DFT results

Task: estimate the SevenNet-l3i5 (machine-learned potential) result for Al6As2PSb3 in Cm.
Answer: polycrystalline shear modulus in the Voigt-Reuss-Hill approximation 24.33 GPa, isotropic Young's modulus in the Voigt–Reuss–Hill (VRH) scheme 63.93 GPa, largest normal-mode wavenumber at the simulation cell's Brillouin-zone center 361.2 cm⁻¹ and ΔH_mix relative to Al2AsSb (R3m) and Al2PSb (R3m) -0.629 meV per atom

Task: estimate the MACE-MPA-0 (machine-learned potential) result for the MoSn2(0001) surface in P6_222, No. 180 (9.8 Å film).
Answer: surface energy 0.76 J/m2

Task: estimate the optB88-vdW result for substitutional gallium on the silicon site (site 3 of 3) in Si5C3Ge2 in Imm2, No. 44 (20% Ga) (remark: doubtful).
Answer: density of states within about 0.4 eV of the Fermi energy 0.076 states/eV per atom

Q: What does r2SCAN give for ZrSc5GaTe2 in Amm2, No. 38?
A: The volume per atom is 22.5 Å3/atom.

Task: estimate the TPSS result for substitutional vanadium on the zirconium site in HfZrN2 in P-6m2, No. 187 (1 in 9).
Answer: density of states within about 0.4 eV of the Fermi energy 0.288 states/eV per atom

Q: What does LAK give for a neutral Zr vacancy in ZrTi3N4 in Pm-3m (32-atom cell, from the pure elements) (remark: doubtful: it includes the strain energy of another functional's geometry)?
A: The formation energy E_f is 2.19 eV.

Q: What does PBEsol give for a neutral vacancy on the barium sublattice in BaAl4 in I4/mmm, No. 139 (under +1.5% of biaxial strain in the (001) plane, 25-atom cell)?
A: The density of states within about 0.4 eV of the Fermi energy is 0.319 states/eV per atom.

Q: What does LDA give for the tetragonal SnP(1 1 0) surface (8.1 Å film)?
A: The WF is 4.64 eV.

Task: estimate the PBEsol result for substitutional chlorine on the sulfur site (site 1 of 3) in Cd5BeS3Se3 in P3m1, No. 156 (1 in 12) (remark: doubtful).
Answer: energy of substitution 0.60 eV

Task: estimate the GLLB-SC result for MgZnGeSiN4 in P1, No. 1.
Answer: mh* (harmonic average over directions) 1.400 m_0

Task: estimate the PBE result for MgCdZnO3 in P3m1.
Answer: minimum optical phonon frequency ω_min at the Γ point (imaginary modes negative) 98.87 cm⁻¹

Q: What does PBE give for Ga3AlO6 in R3, No. 146?
A: The formation energy per atom is -2.07 eV/atom.

Q: What does PBE+D3(BJ) give for a sheet of BiSbSTe2 in R3m, No. 160 (1 layer)?
A: The cleaving energy is 0.44 J/m2.

Task: estimate the PBEsol result for substitutional magnesium on the indium site in inverse perovskite Ti3InC (25% Mg).
Answer: density of states within about 0.4 eV of the Fermi energy 0.668 states/eV per atom

Q: What does LDA give for Ni substituting for Cu in YPtCu4 in F-43m (1 in 16)?
A: The lattice constant a is 6.878 Å, the average bond length at the dopant site (6 nearest neighbors) is 2.424 Å and the relative change in mean atomic volume is -0.335 %.

Q: What does PBEsol give for the rutile MgF2(1 0 0) surface (11.7 Å film) (remark: doubtful: it includes the strain energy of another functional's geometry)?
A: The surface energy is 0.75 J/m2.

Task: estimate the PBE result for the (110) surface of zinc-blende InSb in F-43m (9.2 Å film).
Answer: calculated minimum direct band gap 0.829 eV
As measured, bulk InSb (ZnS type, F-43m) has a band gap of 0.17 eV (298 K).

Task: estimate the GFN1-xTB (tight binding) result for a neutral vacancy on the silicon sublattice (site 3 of 3) in TaSi3C4 in Cm, No. 8 (24-atom cell) (remark: doubtful: a label or description may not fit the structure that was computed).
Answer: density of states within about 0.4 eV of the Fermi energy 0.491 states/eV per atom

Q: What does r2SCAN give for the Nb2W3(0 1 0) surface in Fmmm, No. 69 (6.8 Å film) (remark: doubtful: it includes the strain energy of another functional's geometry)?
A: The surface energy is 3.14 J/m2.

Task: estimate the revTPSS result for a sheet of Zr2S2TeSe.
Answer: electron affinity 5.31 eV

Q: What does LDA give for the CoAgCu(1 1 0) surface in I4mm, No. 107 (9.2 Å film)?
A: The density of states within about 0.2 eV of the Fermi energy is 1.104 states/eV per atom, the spin polarization around the Fermi energy is -72.92 % and the largest single-site spin moment (m_max) is 1.658 μB.

Task: estimate the PBEsol result for the InGaP2(11-20) surface in P3m1, No. 156 (8.0 Å film).
Answer: electron affinity 3.81 eV

Task: estimate the PBE result for substitutional silicon on the nitrogen site (next to 4 Al and 2 Sc) in Sc3Al2N5 in C2/m, No. 12 (1 in 15).
Answer: total spin moment ms of the cell 0.926 μB and largest single-site spin moment (m_max) 0.317 μB

Q: What does MACE-MPA-0 (machine-learned potential) give for substitutional silicon on the phosphorus site in Li4Zn4As3P in P-43m, No. 215 (1 in 4)?
A: The energy of substitution is 1.52 eV.

Q: What does PBE give for the tetragonal Cs2AgF4(0 0 1) surface (14.8 Å film)?
A: The density of states within about 0.2 eV of the Fermi energy is 0.457 states/eV per atom.

Q: What does PW91 give for the CsFe2As2(1 0 1) surface in I4/mmm, No. 139 (3.6 Å film)?
A: The calculated energy gap is 0.00 eV.
As measured, bulk CsFe2As2 (122-type iron pnictide, I4/mmm) has a band gap of 0 eV (metallic, no gap).

Q: What does PBEsol give for BaSrHfTiO6 in Pmmm, No. 47?
A: The bulk modulus is 176 GPa.

Q: What does RPBE+D3 give for substitutional zinc on the gold site in RbAu in Pm-3m, No. 221 (1 in 16) (remark: doubtful)?
A: The total spin moment ms of the cell is 0.141 μB and the largest single-site spin moment (m_max) is 0.007 μB.

Task: estimate the PBE result for the (10-10) surface of MgIn5 in P-62m (5.0 Å film).
Answer: surface energy 0.43 J/m2

Q: What does PBEsol give for a neutral gallium-on-indium antisite (site 1 of 2) in In2Ga3AlAs6 in Cm, No. 8 (36-atom cell)?
A: The mean radial shift ⟨Δr⟩ of the defect's first neighbours (negative if inward) is -0.135 Å and the maximum host-atom displacement Δr_max is 0.146 Å.

Q: What does PBEsol give for a neutral vacancy on the tellurium sublattice (site 3 of 6) in a sheet of ScInSb2Te6 (20-atom cell, from the pure elements) (remark: doubtful)?
A: The formation energy E_f is 1.66 eV.

Q: What does PBE give for the SnSi3CGe3(0 1 0) surface in Cm, No. 8 (7.7 Å film) (remark: doubtful: it includes the strain energy of another functional's geometry)?
A: The surface energy is 1.07 J/m2.